First-principles data

When ZrTe2 (P-3m1) is calculated with LDA, the volume is 28 Å³ per atom. We ran r2SCAN on rutile germanium dioxide (P4₂/mnm, no. 136) (remark: doubtful: the cell isn't fully relaxed) and found that its volume is 9 Å³ per atom. Experiment gives GeO2 (P42/mnm) a volume of 9.23 Å³/atom (diffraction). When NaCuSe (P4/nmm, no. 129) (+2.4% (110) biaxial strain) is calculated with PBE+D3(BJ)+U, the volume is 19 Å³ per atom. Experimentally, unstrained NaCuSe (P4/nmm) has a volume of 19.11 Å³/atom (diffraction). When zinc metastannate (ZnSnO₃) (R32, no. 155) is calculated with MACE-MPA-0 (machine-learned potential), the bulk modulus is 157 GPa. We ran PBE on Pd (Fm-3m) and found that its elastic constant C44 is 67.35 GPa. When it is measured, the C44 is 71.6 GPa (single crystal, 298 K). We ran r2SCAN on a sheet of CrCl3 and found that its lowest optical phonon at the zone centre (negative if imaginary) is 112.1 cm⁻¹. When Cd₂ZnSeTe₂ (Imm2, no. 44) is calculated with r2SCAN, the lattice constant a is 4.410 Å, the lattice constant b is 4.444 Å, the lattice constant c is 18.83 Å, the density is 5.619 g/cm³, the mean distance to the nearest neighbour is 2.671 Å and the shortest distance from Se to its first shell of neighbours is 2.538 Å. When HgPbSSe (Pmm2, no. 25) is calculated with SevenNet-0 (machine-learned potential), the energy of formation is -0.3 eV per atom. We ran PBEsol on Cd₂OS (P3m1, no. 156) (+2.4% (0001) biaxial strain) and found that its energy relative to the unstrained cell is 6.672 meV/atom and its mean in-plane stress, positive in tension is 2.221 GPa. When RuCoNiGe6 (C2/m) is calculated with MACE-MPA-0 (machine-learned potential), the volume is 16 Å³ per atom. When CrFe3Tl2Se4 (P-4m2) is calculated with rev-vdW-DF2, the density of states within about 0.2 eV of the Fermi level is 0.704 states/eV per atom, the spin polarisation near the Fermi level is 9.36 % and the largest spin moment on one atom is 1.540 μB. We ran PBEsol on NaIF₂ (R3̄m, no. 166) and found that its energy of formation is -1.7 eV per atom. We ran vdW-DF-C09 on Ga₄Al₂P₅Sb (Cm, no. 8) (-0.8% (010) biaxial strain) and found that its calculated band gap is 0.7 eV. When WMoC (I4̄m2, no. 119) is calculated with SevenNet-l3i5 (machine-learned potential), the volume is 13 Å³ per atom. When CuAg₇O₄ (R3̄m, no. 166) (+2% (101̄0) biaxial strain) is calculated with CHGNet 0.3.0 (machine-learned potential), the energy relative to the unstrained cell is 0.960 meV/atom and the mean in-plane stress, positive in tension is 0.424 GPa. When Pb₂ZrRuO₆ (P4mm, no. 99) (under 8 GPa pressure) is calculated with r2SCAN, the density of states within about 0.2 eV of the Fermi level is 0.441 states/eV per atom and the enthalpy relative to the Fm-3m structure is 49.28 meV/atom.